Computed values

Ge3Te2Se in P3m1 by r2SCANh → calculated band gap 0.77 eV
MgSiP2 in Pna21 by HSEsol → calculated band gap 2.45 eV [experiment: MgSiP2 (chalcopyrite, I-42d): band gap 2.34 eV (UV-vis-NIR transmittance)]